DFT results

formula	symmetry	case	theory	remark	result	measured
tetragonal EuIr2Si2	I4/mmm, no. 139	-	AM05	-	unit-cell edge length a 4.060 Å; unit cell dimension c 10.065 Å	a = 4.084, c = 10.111 Å (300 K, synchrotron powder diffraction)
hcp magnesium	P6_3/mmc, no. 194	-	BLYP	-	unit-cell edge length a 3.218 Å; unit cell dimension c 5.231 Å	a = 3.21, c = 5.21 Å (cph)
orthorhombic NaIn(TeO3)2	Pbca, no. 61	at the r2SCAN geometry	PBE0	-	calculated bandgap energy 5.1 eV	-
AlB2-type MgB2	P6/mmm	-	r2SCAN+D4	-	elastic constant C33 286 GPa; elastic constant C44 78.9 GPa; elastic constant C66 202 GPa	-
cementite (Fe3C)	Pnma	-	PET-OMATPES (a learned potential that was trained on r2SCAN), at its own relaxed structure and not DFT's	-	average volume per atom 10 Å³/atom	volume = 9.69 Å³/atom (260 K, diffraction)
CrB-type HfPt	-	-	vdW-DF2	-	E_form -1.1 eV/atom	formation enthalpy = -226 kJ/mol (experimental value quoted from Gachon et al.)
cubic gallium nitride	-	-	PBE+D3	without LO-TO splitting	top zone-centre optical mode 533 cm^-1	highest zone-centre phonon = 552 cm⁻¹
C15 ZrMo2	-	-	r2SCAN+D3	-	orientation-averaged shear modulus G 62.1 GPa; E (polycrystalline average) 169 GPa; Poisson coefficient ν in the isotropic approximation 0.360; elastic constant C11 273 GPa; elastic constant C12 165 GPa; elastic constant C13 165 GPa	shear modulus = 66.1 GPa (C15 Laves, polycrystal, corrected for porosity, sample contains 5% Mo, pulse-echo ultrasound)
V5Ge3	I4/mcm	-	r2SCANh	in its own antiferromagnetic order	magnetization M 0.0 μB per atom	-
cubic AlV4S8	F-43m, no. 216	-	GGA-PBE	-	site-resolved spin magnetic moment of V 1.06 Bohr magnetons	-
hexagonal rhenium tetraboride (ReB4)	P6_3/mmc, no. 194	-	r2SCAN0	-	average volume per atom 8 Å³/atom	-
rock-salt lead selenide	Fm-3m, no. 225	-	PBE+D3	-	E_form -0.6 eV/atom	formation enthalpy = -98.5 kJ/mol (298.15 K, mean of electrochemical cell and calorimetry values)